Calculated properties

According to r2SCAN+rVV10, ThSe3 in No. 11 has a formation energy from the elements of -1.57 eV per atom. According to r2SCAN+U, Li3Mn2Sc3O8 in No. 156 has a magnetic moment of 0.00 μ_B/atom. At the HSE level, CsDyZnTe3 in No. 63 (remark: 4f levels left out) shows a calculated band gap Eg of 2.11 eV. Experimentally, it has a band gap of 2.12 eV (orthorhombic, approximate). According to r2SCAN+rVV10, Cd2SnGeAs4 in No. 82 has a D_calc of 5.62 g/cm3, a formation energy with respect to competing phases of 3 meV per atom and an atomisation energy per atom of 2.96 eV per atom. At the r²SCAN level, K4OCl2 in I4/mmm shows a formation energy from the elements of -1.75 eV per atom. At the r²SCAN level, Ag2PdBr6 in Fddd shows a volume of 27.2 A^3/atom. According to GGA-PBE, LiNdS2 in No. 166 (remark: 4f moments left out) has a magnetic moment of 0.00 μ_B/atom. According to r2SCAN+U+rVV10, AgPdMoCl6 in No. 149 has a formation energy from the elements of -0.90 eV per atom. According to r²SCAN, CsRuO3 in No. 59 has a D_calc of 5.20 g/cm3, a formation energy with respect to competing phases of 4 meV per atom and an atomisation energy per atom of 4.50 eV per atom. According to r2SCAN+rVV10, LuCuGeSe4 in No. 74 has a shear modulus G of 21.3 GPa and an elastic modulus (E) of 57.8 GPa. According to HSEsol, K2SnTe5 in I4/mcm has a calculated lowest direct bandgap of 1.08 eV, a calculated band gap in the presence of spin-orbit coupling of 0.98 eV, a D_calc of 5.12 g/cm3 and a formation energy with respect to competing phases of -15 meV per atom. Measurements on it find a density of 5.02 g/cm³ (tetragonal, X-ray density). According to r2SCAN+rVV10, MnS in No. 129 has a magnetic moment of 0.00 μ_B/atom. At the GGA-PBE level, Pd3Ga in No. 194 shows a magnetic moment of 0.00 μ_B/atom. At the GGA-PBEsol level, SrLaVO4 in I4mm shows a formation energy from the elements of -2.98 eV per atom. At the r²SCAN level, Cs2AuF5 in C2/m shows a calculated lowest direct bandgap of 2.19 eV. At the r2SCANh level, Cs2ZnSiO4 in No. 42 shows a formation energy from the elements of -2.28 eV per atom. According to r2SCAN+U, FePO4 in No. 63 has a site magnetic moment (max.) of 3.99 μB, a μ_0M_s of 0.00 T and an energy of the lowest non-ferromagnetic order relative to the ferromagnetic state of -23 meV per magnetic atom. Experiment gives FePO4 (Pnma) an ordered moment of 4.15 μB (for Fe, at 2 K, by neutron diffraction, on a powder). At the HSE level, NaLi6NbO6 in R-3m shows a calculated band gap Eg of 5.28 eV. At the r²SCAN level, TiBeP in No. 129 shows a shear modulus G of 75 GPa and an elastic modulus (E) of 191 GPa. According to r2SCAN+U, LiMnO2 in No. 8 has a magnetic moment of 0.00 μ_B/atom. At the r²SCAN level, ZrNiCu2Be2 in No. 65 shows a site magnetic moment (max.) of 0.15 μB, a μ_0M_s of 0.07 T, a magnitude of the spin polarization at the Fermi level of 7 % and an energy of the lowest non-ferromagnetic order relative to the ferromagnetic state of 5 meV per magnetic atom. According to r²SCAN, Zr2Co2In in No. 127 (spin polarization neglected) has a K0 of 144 GPa. At the r²SCAN level, Li2Ni3F12 in No. 149 (remark: the magnetic order is undecided) shows a magnetic moment of 0.12 μ_B/atom. According to r²SCAN, CdSnS2 in No. 166 has a D_calc of 5.45 g/cm3 and a formation energy with respect to competing phases of 105 meV per atom.